First-principles data

Hf3Rh5 (Cmmm) by DFT-r2SCAN → mean atomic volume 16.1 Å³/atom; vs observed: Hf3Rh5 (Pbam): volume = 15.90 Å³/atom (diffraction)
C16H16N2O5S (P-1) by r²SCAN+rVV10 → mean atomic volume 9.3 Å³/atom
triclinic Li4V2H3P4O16 (P1) by r²SCAN+U → mean atomic volume 10.1 Å³/atom
tetragonal InAu3Zr4 (P4/mmm) by DFT-r2SCAN → mean atomic volume 20.2 Å³/atom
tetragonal MgScY (P4/nmm) by DFT-r2SCAN → mean atomic volume 27.2 Å³/atom
rhombohedral Al3Rh4Hf (R-3m) by DFT-r2SCAN → mean atomic volume 14.3 Å³/atom
LiSbP2O7 (P21) by DFT-r2SCAN → mean atomic volume 14.2 Å³/atom
orthorhombic CuPt2Sc (Pmmm) by DFT-r2SCAN → mean atomic volume 15.3 Å³/atom
MgMn4Ta4Nb4O24 (P1) by r²SCAN+U → mean atomic volume 11.9 Å³/atom
tetragonal CrRb2Cl4 (I4/mmm) by r²SCAN+U+rVV10 → mean atomic volume 28.3 Å³/atom; vs observed: volume = 29.78 Å³/atom (diffraction)
triclinic IrNiSe6 (P-1) by DFT-r2SCAN → mean atomic volume 23.0 Å³/atom
rhombohedral Ca8Sr6Ba (R-3) by DFT-r2SCAN → mean atomic volume 50.3 Å³/atom